DFT results

[r2SCAN+D3(BJ)] CO2 (Pnma), at 2 GPa (remark: without LO-TO splitting): highest optical phonon frequency at Γ = 2428 1/cm [expt.: CO2 (alpha-CO2 (cubic), Pa-3): highest zone-centre phonon = 2344 cm⁻¹ (film, 65 K, infrared transmission spectroscopy)]
[DFT (PBEsol)] FeMn₂Sn (P4/mmm, no. 123) (remark: without LO-TO splitting): highest optical phonon frequency at Γ = 291 1/cm
[PET-OMat-S (machine-learned potential)] AlFe₂Ti (P4/mmm, no. 123), biaxial ε∥ = -2.25%, (100) plane (remark: without LO-TO splitting): highest optical phonon frequency at Γ = 383 1/cm
[CHGNet 0.3.0 (machine-learned potential)] O₆OsRhSr₂ (R-3, no. 148) (remark: without LO-TO splitting): highest optical phonon frequency at Γ = 563 1/cm
[MACE-MPA-0 (machine-learned potential)] CrFe2S4 (Cm) (remark: without LO-TO splitting): highest optical phonon frequency at Γ = 352 1/cm
[hybrid DFT (HSE06)] IrMo₄Ni₂Rh (P4/mmm, no. 123) (remark: without LO-TO splitting): highest optical phonon frequency at Γ = 247 1/cm
[DFT (PBEsol)] CaLaAg (I4mm) (remark: without LO-TO splitting): highest optical phonon frequency at Γ = 155 1/cm
[PET-OMat-S (machine-learned potential)] Au₅P₂Y₂ (P4/mmm, no. 123) (remark: without LO-TO splitting): highest optical phonon frequency at Γ = 361 1/cm